Simulation summary

At the MS1 level, Sc<sub>4</sub>HfAl<sub>2</sub>(0001) surface [R-3m] (slab thickness = 7.3 Å) shows a computed bandgap of 0.00 eV.
According to DFT (r2SCAN), the point defect Ge<sub>Si</sub> in Y<sub>4</sub>SiAsS<sub>2</sub> [P2/m] (substituted fraction x = 1/4) has a ΔE<sub>sub</sub> of -0.41 eV.
According to r²SCAN+D3(BJ), Hf<sub>2</sub>TaSSe<sub>5</sub> [Cm] has a near-Fermi-level density of states (DOS, window half-width ≈ 0.2 eV) of 0.312 states/eV per atom.
According to PET-MAD-S 1.6 (machine-learned potential), Cu21Si2Ge [Immm] has a polycrystalline shear wave velocity of 2.501 km/s and a Debye temperature Θ<sub>D</sub> from the average sound velocity of 367.8 K.
According to DFT (r2SCAN), SrGeSe<sub>3</sub> [C2/m] has a V/N of 28.3 Å3/atom.
According to HSE06+D3, LuSbI<sub>6</sub> [C2] has a computed minimum direct band gap of 3.279 eV.
At the HSE06+D3 level, a 2D form of ZrSe<sub>2</sub> (zirconium diselenide) [R-3m] (layer count 4) shows an electron affinity χ of 5.14 eV. Experiment gives ZrSe2 (P-3m1) an electron affinity of 5.02 eV ((001) face, photoemission threshold minus known band gap).
At the DFT-PBEsol level, Pt<sub>5</sub>Al(110) surface [P4/mmm] (slab thickness = 5.9 Å) shows a near-Fermi-level density of states (DOS, window half-width ≈ 0.2 eV) of 1.131 states/eV per atom.
According to HSEsol, Ga<sub>5</sub>PAs<sub>2</sub>Sb<sub>2</sub>(100) surface [I-4m2] (slab thickness = 8.2 Å) has a computed bandgap of 1.16 eV.
According to DFT (r2SCAN), SrCaNI(11-20) surface [R-3m] (slab thickness = 3.9 Å) has a surface energy of 0.38 J m⁻².
At the hybrid DFT (HSE06) level, In substituting for Si in Ca2Pt6Si3 [P31m] (1 in 9) shows a near-Fermi-level density of states (DOS, window half-width ≈ 0.4 eV) of 0.296 states/eV per atom.
According to hybrid DFT (HSE06), CaSe (calcium selenide) [P6<sub>3</sub>/mmc] has a computed bandgap of 3.42 eV. As measured, CaSe (NaCl structure, Fm-3m) has a band gap of 3.85 eV (2 K, indirect, X-Gamma).